DFT results

PBEsol run on LiSn2As2 (space group R-3m), (11-20)-oriented surface, 6.0 Å film finished: work function = 4.2 eV
PBE run on Li2PtGa (space group F-43m), (110)-oriented surface, 8.5 Å film finished: calculated band gap = 0.0 eV
WC run on SiGe3O8 (space group C2), neutral missing O atom (V_O) (site 3 of 4), 24-atom cell finished: calculated widest gap near the Fermi level = 3.983 eV, calculated gap between filled and empty levels = 3.983 eV
r2SCAN run on CoAg (space group R-3m), (10-10)-oriented surface, 4.7 Å film finished: magnetic moment = 1.0 μB per atom
PBE run on ScN (scandium(III) nitride), (001) slab, about 11 Å thick, with Al for the outermost Sc finished: mean distance to the nearest neighbour = 2.108 Å, height between the outermost atoms = 8.839 Å, distance from a replaced site to the nearest atom of the rest of the film = 1.995 Å
PBEsol run on MgLaGa (space group P31m) finished: density of states within about 0.4 eV of the Fermi level = 0.534 states/eV per atom
HSE06@PBE run on CdSnO3 (cadmium metastannate) (space group C2/m), (001)-oriented surface, 7.0 Å film finished: calculated smallest direct gap = 2.780 eV; vs lab value: bulk CdSnO3 (Pnma): band gap = 3.0 eV (powder)
LDA run on In2PAs (space group P-4m2), neutral missing As atom (V_As), 32-atom cell finished: mean outward shift of the defect site's first shell of neighbours = -0.357 Å, largest shift of a host atom = 0.477 Å
PBE run on Ni2Cu3Al5 (space group P4/mmm), (110)-oriented surface, 8.3 Å film finished: surface energy = 1.2 J/m²
MACE-MPA-0 (machine-learned potential) run on AlIn3Sb3N (space group R3m) finished: formation energy = 0.0 eV per atom
PBEsol run on ZrTi2N3 (space group I4/mmm), neutral Ti-on-Zr antisite, 30-atom cell finished: density of states within about 0.4 eV of the Fermi level = 0.413 states/eV per atom
PBEsol run on CoAl2 (space group P-3m1), (11-20)-oriented surface, 6.9 Å film finished: magnetic moment = 0.3 μB per atom
LDA run on BiVSe4 (space group P2/m), two-dimensional (2D) nanosheet, 1 layer (remark: doubtful: the cell's symmetry or starting geometry may have kept it from a lower structure) finished: density of states within about 0.2 eV of the Fermi level = 0.410 states/eV per atom, spin polarisation near the Fermi level = 28.75 %, largest spin moment on one atom = 0.182 μB
PET-OMAD-S (machine-learned potential) run on GaAl4P3As2 (space group Imm2), (100)-oriented surface, 5.9 Å film finished: surface energy = 0.9 J/m²
revTPSS run on rock-salt NbC (space group Fm-3m), Ta substituting for Nb, 1 in 16 finished: density of states within about 0.4 eV of the Fermi level = 0.361 states/eV per atom
PET-OMat-S (machine-learned potential) run on YLuZn17 (space group R3m) finished: volume = 16 Å³ per atom
PBEsol+D3(BJ) run on In2AlPAs2 (space group Cm) finished: electron effective mass = 0.04 electron masses
r2SCAN run on Ga3Te2Se, two-dimensional (2D) nanosheet finished: ionization energy = 5.4 eV
WC run on FeNi (space group Pm-3m) finished: density of states within about 0.4 eV of the Fermi level = 1.463 states/eV per atom, spin polarisation near the Fermi level = -79.08 %, largest spin moment on one atom = 2.833 μB; vs lab value: Fe0.5Ni0.5 (alloy, Fm-3m): ordered moment = 2.6 μB (for Fe, neutron diffraction and magnetometry)
GLLB-SC run on β-trigermanium tetranitride, (0001)-oriented surface, 6.2 Å film finished: calculated band gap = 2.8 eV
PBEsol run on Cu2InAlO4 (space group P-3m1), (11-20)-oriented surface, 7.7 Å film finished: surface energy = 0.9 J/m²
PBE run on Al7InN4P4 (space group Cm) finished: electron effective mass = 0.22 electron masses
r2SCAN run on Ga3PAs2 (space group P6_3mc), Zn atom occupying a Ga lattice site (Zn_Ga) (next to 4 As), 1 in 18 finished: calculated widest gap near the Fermi level = 1.111 eV, calculated gap between filled and empty levels = 0.000 eV
revPBE run on zinc-blende BP (space group F-43m), (110) surface, 8.0 Å film finished: electron affinity = 5.0 eV